Computed values

compound & space group & case & method & remark & result & measured \\
\hline
Pd2TlRbCs2S4 & No. 8 & - & PBEsol & - & G_H 8.28 GPa; VRH Young's modulus 22.53 GPa; highest Γ-point phonon frequency of the simulation cell 320.6 cm^-1; formation energy referenced to the Imm2 phases of CsRbPdS2 and CsTlPdS2 -2.448 meV atom⁻¹; Poisson's ratio from the Hill-averaged bulk and shear moduli 0.361; longitudinal sound velocity v_l (polycrystalline) 2.623 km s⁻¹ & - \\
LaSrAsS & No. 160 & +3.6% shear strain between [11-20] and [0001] & M06-SX & - & theoretical E_g 1.34 eV & - \\
Pb2NbCGe2 & No. 119 & - & PBEsol & - & lowest zone-centre optic mode frequency (negative when imaginary) -53.68 cm^-1 & - \\
D022 Al3V & - & +1% biaxial strain in the (110) plane & HSE06 & - & average volume per atom 14.6 A^3/atom & - \\
ZrTe2 & No. 166 & - & LDA & - & average volume per atom 29.2 A^3/atom & - \\
SnPbSi6 & P-42m & - & HSE06 & - & theoretical E_g 0.34 eV & - \\
Rh2BaAs & No. 166 & - & r²SCAN+rVV10 & - & E_f -0.63 eV atom⁻¹ & - \\
Bi3AlGa3As & No. 6 & - & HSE06 & - & G_H 28.74 GPa; VRH Young's modulus 71.90 GPa; Poisson's ratio from the Hill-averaged bulk and shear moduli 0.251; longitudinal sound velocity v_l (polycrystalline) 3.626 km s⁻¹; speed of sound (shear waves, polycrystal) 2.091 km s⁻¹; Θ_D (elastic) 223.4 K & - \\
Ga5N4As & No. 119 & on the lattice of Al5N4As & LDA & - & theoretical E_g 0.00 eV & - \\
Zn2Co2Ge & No. 164 & - & LDA & - & E_f -0.16 eV atom⁻¹ & - \\
PtNiMo2Ti8 & No. 139 & -1.5% biaxial strain in the (100) plane & PBEsol & without LO-TO splitting & highest Γ-point phonon frequency 302 cm^-1 & - \\
NiAs-type ScTe & - & - & r2SCAN & - & density of states N(E) averaged over approximately E_F ± 0.2 eV 0.716 states/eV per atom; Fermi-surface average of v_F 3.597 10⁵ m/s; free-carrier plasma energy averaged over all directions 3.107 eV; basal-plane Drude plasma energy ħω_p 2.600 eV; unscreened plasma frequency along c 3.928 eV; product of resistivity and electron mean free path, averaged over directions 20.22 10⁻¹⁶ Ω m² & - \\
ZnSr2O2I2 & No. 12 & - & PBEsol & - & theoretical E_g 3.25 eV & - \\
SnKBr3 & No. 161 & - & PET-OMat-S (machine-learned potential) & - & E_f -1.32 eV atom⁻¹ & - \\
Cs2K2OIBr & I4mm & - & MACE-MPA-0 (machine-learned potential) & - & E_f -1.53 eV atom⁻¹ & - \\
ZnAgCdPt & No. 99 & on the lattice of PtAuAgZn & AM05 & doubtful & Fermi-surface average of v_F 8.354 10⁵ m/s & - \\
KSnAs & R3m & - & rMS-RPBEl & - & E_f -0.38 eV atom⁻¹ & - \\
Au2Tl2I3Br5 & P1 & +1.5% biaxial strain in the (001) plane & rVV10 & - & theoretical smallest direct gap 0.498 eV & - \\
Si4C3Ge & No. 25 & +2% biaxial strain in the (001) plane, other dimensions held & r²SCAN+SOC & - & density of states N(E) averaged over approximately E_F ± 0.2 eV 0.092 states/eV per atom; mean in-plane stress σ_∥ (positive = tensile) 6.921 GPa & - \\
SnMn2CdO6 & No. 146 & - & PBEsol & doubtful: the gap is so narrow that the bands may be crossed or inverted & theoretical E_g 0.08 eV & - \\
InCo5 & No. 189 & - & SevenNet-0 (machine-learned potential) & - & E_f 0.10 eV atom⁻¹ & - \\
HgZnSe2 & Pmn21 & - & evGW@r²SCAN & - & theoretical smallest direct gap 0.634 eV & - \\
HfCaNa2Te4 & No. 10 & - & revTPSS & doubtful: it includes the strain energy of another functional's geometry & E_f -1.12 eV atom⁻¹ & - \\
Pt2Sc2Mg & No. 71 & - & WC & - & density of states N(E) averaged over approximately E_F ± 0.2 eV 0.745 states/eV per atom & - \\
InTa3 & No. 123 & +1.2% biaxial strain in the (100) plane & MS2 & - & average volume per atom 18.6 A^3/atom & - \\
AsSeCl & No. 156 & +1.5% biaxial strain in the (0001) plane & LDA & - & theoretical smallest direct gap 0.918 eV & - \\
rock-salt MgTe & - & - & AFQMC & - & average volume per atom 26.0 A^3/atom & MgTe (P63mc): volume = 33.00 Å³/atom (diffraction) \\
In2NaI2Cl & No. 15 & - & r2SCAN & doubtful: the cell and its end members may not have kept one structure & formation energy referenced to the Immm phases of NaIn2I3 and NaIn2Cl3 -18.31 meV atom⁻¹ & - \\
ordered HfSi0.5Ge0.5O4 & No. 119 & - & PBEsol & - & G_H 100.3 GPa; VRH Young's modulus 262.0 GPa; highest Γ-point phonon frequency of the simulation cell 978.2 cm^-1; formation energy referenced to the I41/amd phases of HfSiO4 and HfGeO4 6.352 meV atom⁻¹; Poisson's ratio from the Hill-averaged bulk and shear moduli 0.306; longitudinal sound velocity v_l (polycrystalline) 7.013 km s⁻¹ & - \\
CsK2ScP2O8 & P-3m1 & - & r²SCAN+rVV10 & - & average volume per atom 14.5 A^3/atom & volume = 14.72 Å³/atom (293 K, diffraction) \\
ZrPt6Si4 & P-6m2 & - & r2SCAN & - & lowest zone-centre optic mode frequency (negative when imaginary) -25.23 cm^-1 & - \\
CaAuAs & I41md & - & PET-OMAD-S (machine-learned potential) & - & G_H 22.00 GPa; VRH Young's modulus 59.70 GPa; relative energy E_rel (reference: P63mc structure) 60.42 meV atom⁻¹; Poisson's ratio from the Hill-averaged bulk and shear moduli 0.357; longitudinal sound velocity v_l (polycrystalline) 3.587 km s⁻¹; speed of sound (shear waves, polycrystal) 1.694 km s⁻¹ & - \\